Computed values

Si2GeSn in Pmm2; SCAN; DOS near EF (about ±0.2 eV): 0.068 states/eV per atom
VFe2 in I4/mmm, tetragonal; GGA-PBEsol (remark: doubtful); DOS near EF (about ±0.2 eV): 0.664 states/eV per atom; average band velocity magnitude at EF: 3.580 10⁵ m/s; spin polarization near the Fermi level: 4.91 %; Hill shear modulus: 96.15 GPa; VRH-averaged elastic modulus E: 250.6 GPa; C11: 303.9 GPa
Ti3Cu4 in I4/mmm, +2% biaxial strain in the (001) plane; MS-B86bl; DOS near EF (about ±0.2 eV): 0.420 states/eV per atom; spin polarization near the Fermi level: -3.81 %; maximum site-projected spin moment: 0.330 μ_B; vs expt.: unstrained Ti3Cu4 (I4/mmm): ordered moment 0.17 μB (single crystal, for Ti, 5 K, single-crystal neutron diffraction)
SrAl2PtPb in I4mm, tetragonal; r²SCAN; DOS near EF (about ±0.2 eV): 0.312 states/eV per atom
AgSn2 in Pnnm, orthorhombic; GGA-PBEsol; DOS near EF (about ±0.2 eV): 0.394 states/eV per atom; Drude ħω_p (rms average over x, y and z): 6.768 eV; directionally averaged resistivity–mean free path product: 11.79 10⁻¹⁶ Ω m²
α-Ta2C in P-3m1, +1.2% shear strain between [11-20] and [1-100]; r²SCAN; DOS near EF (about ±0.2 eV): 0.233 states/eV per atom; strain energy: 1.010 meV atom⁻¹; shearing stress: 1.949 GPa
MnCo4Al2In in Pmmm, orthorhombic; LDA+SOC; DOS near EF (about ±0.2 eV): 0.588 states/eV per atom; maximum site-projected spin moment: 2.591 μ_B; maximum magnitude of the site-projected orbital moment: 0.022 μ_B
NiCu in I4_1/amd, tetragonal; r²SCAN+rVV10; DOS near EF (about ±0.2 eV): 1.288 states/eV per atom; average band velocity magnitude at EF: 1.761 10⁵ m/s
W2Ge3 in I4/mmm, tetragonal; r²SCAN+SOC; DOS near EF (about ±0.2 eV): 0.455 states/eV per atom
eta-AuSn4 in Ccce, +0.8% biaxial strain in the (001) plane; r²SCAN; DOS near EF (about ±0.2 eV): 0.415 states/eV per atom; strain energy: 1.183 meV atom⁻¹; mean in-plane stress σ∥ (positive = tensile): 0.756 GPa
orthorhombic ruthenium diboride, ε_biax = +1% in the (010) plane, all other strains zero; optB86b-vdW; DOS near EF (about ±0.2 eV): 0.227 states/eV per atom; strain energy: 3.770 meV atom⁻¹; mean in-plane stress σ∥ (positive = tensile): 6.800 GPa
BaCu2P4 in I4/mmm, tetragonal; LAK; DOS near EF (about ±0.2 eV): 0.321 states/eV per atom